Computed values

## TaNbSe₅ (space group Pm)
DFT (r2SCAN) results
theoretical energy band gap: 0.0 eV

## cubic perovskite NaSbO₃
vdW-DF2 results
remark: doubtful: it includes the strain energy of another functional's geometry
energy relative to the Pnma phase: 150.4 meV atom⁻¹

## L21 MnCo₂Ge, lattice parameters set to MnCo₂Si values
PET-OMat-S (machine-learned potential) results
bulk modulus B: 251 GPa

## Ti4VCN4 (space group Immm), -0.8% biaxial strain in the (001) plane
DFT (r2SCAN) results
lattice parameter a: 2.966 Å
lattice parameter b: 4.182 Å
c lattice constant: 15.06 Å
mass per unit volume: 5.518 g/cm3
average nearest-neighbor distance: 2.091 Å
minimum first-shell coordination distance d_min of N: 2.091 Å

## Ti4SSe6Te (space group Pm)
PBE+D3(BJ) results
atomic volume: 21 Å³ per atom

## body-centered cubic V
DFT (PBE) results
atomic volume: 13 Å³ per atom
expt.: volume 13.89 Å³/atom (diffraction)

## InB₃N₃P (space group P3m1)
r2SCAN+rVV10 results
theoretical energy band gap: 0.0 eV

## Ni₅Au₈Cu₂ (space group Immm)
DFT (PBE) results
lattice parameter a: 2.841 Å
lattice parameter b: 10.91 Å
c lattice constant: 14.29 Å

## 3C-SiC (space group F-43m), +2% uniaxial strain along [001], other dimensions held
DFT (PBE) results
remark: without LO-TO splitting
highest optical phonon frequency at Γ: 759 1/cm
expt.: unstrained SiC (3C (zinc blende), F-43m): highest zone-centre phonon 797.5 cm⁻¹ (292 K, FTIR reflectance)

## beta-Sn₃N₄, -1% equibiaxial strain in (0001)
SCAN results
E_strained − E_unstrained: 2.729 meV atom⁻¹
mean in-plane stress σ_∥ (positive = tensile): -2.421 GPa

## Co₂Ni (space group Cm), under uniaxial strain of +1% in the [001] direction
PET-OMat-S (machine-learned potential) results
E_strained − E_unstrained: 0.739 meV atom⁻¹
stress along the uniaxial loading direction (positive for tension): 2.199 GPa

## Cd₂LaTaN₄ (space group I4̄m2), pressure: 6 GPa
DFT (PBEsol) results
lattice parameter a: 4.502 Å
c lattice constant: 10.63 Å
mass per unit volume: 9.263 g/cm3
average nearest-neighbor distance: 2.188 Å
minimum first-shell coordination distance d_min of La: 2.338 Å
longest center-to-vertex distance in the La coordination polyhedron: 2.609 Å

## PbSnSSe (space group Pmm2)
PET-OMAD-S (machine-learned potential) results
remark: doubtful
atomic volume: 26 Å³ per atom

## Nb3Cr2N5 (space group C2/m)
RPBE results
density of states N(E) averaged over approximately E_F ± 0.2 eV: 0.454 states/eV per atom
spin polarization near the Fermi level: 21.38 %
maximum site-projected spin moment: 2.537 μ_B

## cubic Laves phase ZrV₂, -2.4% equibiaxial strain in (001)
AM05 results
atomic volume: 16 Å³ per atom
expt.: unstrained ZrV2 (Fd-3m): volume 17.15 Å³/atom (diffraction)

## Pt₂LaZn (space group P4/mmm)
PW91 results
theoretical energy band gap: 0.0 eV

## AlB₅N₆ (space group Amm2), pressure: 4 GPa
GFN1-xTB (tight binding) results
theoretical E_g^dir: 1.587 eV

## CsGeCl₃ (space group Pm3̄m), lattice parameters set to CsGeBr₃ values
DFT (PBEsol) results
theoretical E_g^dir: 1.258 eV

## TiSn₃O₈ (space group I4̄2m)
hybrid DFT (HSE06) results
theoretical E_g^dir: 3.587 eV

## ZnNiO₂ (space group C2/m)
SevenNet-l3i5 (machine-learned potential) results
remark: not the ground state
atomic volume: 10 Å³ per atom

## GaB5N4P2 (space group Amm2), at 4.5 GPa
PBE+D3(BJ) results
lattice parameter a: 6.014 Å
lattice parameter b: 2.801 Å
c lattice constant: 15.05 Å
mass per unit volume: 3.167 g/cm3
average nearest-neighbor distance: 1.564 Å
minimum first-shell coordination distance d_min of P: 1.717 Å

## rock-salt SrS
DFT (PBEsol) results
remark: without LO-TO splitting
highest optical phonon frequency at Γ: 185 1/cm
expt.: zone-centre TO phonon 194 cm⁻¹ (NaCl type)

## Y2Mg3Ag5 (space group Amm2)
DFT (r2SCAN) results
mass per unit volume: 5.940 g/cm3
average nearest-neighbor distance: 2.750 Å
lattice parameter a: 6.166 Å
lattice parameter b: 6.626 Å
c lattice constant: 10.81 Å
Ag-site bond distance averaged over the first neighbor shell: 2.798 Å

## Pd4GeSi (space group C2/m)
MACE-MPA-0 (machine-learned potential) results
remark: doubtful
Hill-averaged shear modulus G_H: 34.89 GPa
modulus of elasticity (Hill average): 96.02 GPa
Poisson's ratio ν_H in the Hill approximation: 0.376
v_L (polycrystal): 4.428 km/s
polycrystalline transverse sound velocity: 1.975 km/s
θ_D from the mean sound velocity: 261.7 K

## low quartz (SiO₂), (0001) in-plane biaxial strain of +2%, no out-of-plane cell relaxation
PET-OMAD-S (machine-learned potential) results
E_strained − E_unstrained: 2.697 meV atom⁻¹
mean in-plane stress σ_∥ (positive = tensile): 1.575 GPa

## ordered Ge₀.₇Si₀.₃ (space group R3m)
DFT (PBE) results
hole effective mass m_h* harmonically averaged over directions: 0.074 m_e

## tetragonal ZnF₂
DFT (PBEsol) results
lattice parameter a: 4.711 Å
c lattice constant: 3.132 Å
mass per unit volume: 4.939 g/cm3
average nearest-neighbor distance: 2.023 Å
expt.: a = 4.703, c = 3.133 Å (tetragonal), density 4.95 g/cm³ (tetragonal)

## La₂FeGaO₆ (space group P4/mmm)
MACE-MPA-0 (machine-learned potential) results
wavenumber of the lowest-lying optical phonon at the Brillouin zone centre (negative if imaginary): -56.77 1/cm

## Fe₂Ni₃Zn (space group P4/mmm)
DFT (PBE) results
density of states N(E) averaged over approximately E_F ± 0.4 eV: 0.680 states/eV per atom
spin polarization near the Fermi level: -31.31 %
maximum site-projected spin moment: 2.644 μ_B

## V3Sb2Se3 (space group P-62m)
SevenNet-0 (machine-learned potential) results
atomic volume: 21 Å³ per atom

## Pb₄S₂SeTe (space group Cmmm), under uniaxial strain of -2% in the [010] direction
DFT (PBE) results
E_strained − E_unstrained: 4.793 meV atom⁻¹
stress along the uniaxial loading direction (positive for tension): -2.624 GPa

## Fe₃CoAu₂ (space group P3m1)
DFT (PBEsol) results
theoretical energy band gap: 0.0 eV